Calculated properties

orthorhombic Ca2CuO3 in Immm by r2SCAN+U -> maximum magnetic moment on an individual atom 0.55 μ_B, magnetic polarization J 0.00 T, lowest energy among non-FM spin configurations, referenced to FM -177 meV per magnetic atom [expt.: ordered moment = 0.1 μB (for Cu, approximate value)]
LaHfSbO6 in R-3m by r2SCAN+rVV10 -> calculated density 6.96 g/cm^3, signed distance to the hull of all other phases (positive above) 85 meV/atom, cohesive energy (E_coh) 6.38 eV per atom
monoclinic NiSb5V3 in Pm by r2SCAN+rVV10 -> formation enthalpy -0.2 eV per atom
tetragonal CdHgSe2 in I-42d, (101) surface plane by r2SCAN+rVV10 -> surface energy per unit area 0.5 J/m^2
enargite-type Cu3PSe4 by hybrid DFT (HSE06) -> calculated min. direct gap 1.08 eV, calculated band gap in the presence of spin-orbit coupling 1.03 eV [expt.: band gap = 1.35 eV (optical band gap)]
tetragonal BaCo2N2 in I4/mcm by DFT (r2SCAN) -> shear modulus G 30 GPa, elastic modulus (E) 81 GPa
trigonal CInNi in P-3m1 by DFT (r2SCAN) -> magnetization M 0.0 μB per atom
rhombohedral HfMnZn2 in R3m by DFT (r2SCAN) -> mean atomic volume 16 Å³/atom
monoclinic La5P3Te in C2/m by hybrid DFT (HSE06) -> maximum magnetic moment on an individual atom 0.09 μ_B, magnetic polarization J 0.04 T
rhombohedral CaH6Y3 in R-3m by r2SCANh -> calculated density 3.62 g/cm^3, signed distance to the hull of all other phases (positive above) 57 meV/atom
monoclinic Be3(BO3)(CO3)(OH) in P2_1 by hybrid DFT (HSE06) -> formation enthalpy -2.3 eV per atom
monoclinic CoHfN3Y in C2/m by DFT (r2SCAN) -> magnetization M 0.5 μB per atom
hexagonal AlO7TaW in P6_3mc by r2SCAN+rVV10 -> calculated energy gap 3.9 eV
tetragonal Mn2P2Sr in I4/mmm by r2SCAN+rVV10 -> magnetization M 0.0 μB per atom
trigonal Ge2Se4Ta in P3 by r2SCAN+rVV10 -> magnetization M 0.0 μB per atom
cubic KO6OsSrTi in F-43m by r2SCAN+U -> energy gain of the lowest magnetic state found (collinear or noncollinear) over the trial's own order 14.2 meV per magnetic atom, non-collinear energy gain ΔE at fixed cell and atomic positions 0.0 meV per magnetic atom, noncollinear stabilization energy relative to the most stable collinear configuration 0.0 meV per magnetic atom, noncoplanar stabilization energy relative to the most stable coplanar or collinear spin configuration 0.0 meV per magnetic atom, E_FM − E_min (minimum over collinear and non-collinear orders) 198 meV per magnetic atom, magnetisation with non-collinear order allowed 0.00 T
monoclinic BaIrTe3 in Pc by DFT (r2SCAN) -> calculated density 6.94 g/cm^3, signed distance to the hull of all other phases (positive above) 113 meV/atom, cohesive energy (E_coh) 4.14 eV per atom, DOS at E_F 0.12 per eV per atom
BaMgS2 in I-42d by r2SCANh -> mean atomic volume 27 Å³/atom
Cs5AuSn4 in I-4 by hybrid DFT (HSE06) -> calculated energy gap 1.1 eV
cubic CaMgO2 in Fd-3m by DFT (r2SCAN) -> magnetization M 0.0 μB per atom
rhombohedral Bi2Cu4S5 in R-3m by PBEsol+DMFT at 600 K with a fixed double counting, paramagnetic -> PM-state E_gap (DMFT) 0.0 eV, mass renormalisation factor within DMFT 1.00
Ti3BO in Cmcm, (010) surface by DFT (PBEsol) -> E_vac − E_F 4.0 eV
Li3SrCuTe3 in R3m, (10-14) surface by r2SCAN+rVV10 -> surface energy per unit area 0.4 J/m^2
PdAgGa2 in P4/nmm by DFT (r2SCAN) -> calculated density 8.58 g/cm^3, signed distance to the hull of all other phases (positive above) 25 meV/atom, cohesive energy (E_coh) 3.48 eV per atom, DOS at E_F 0.32 per eV per atom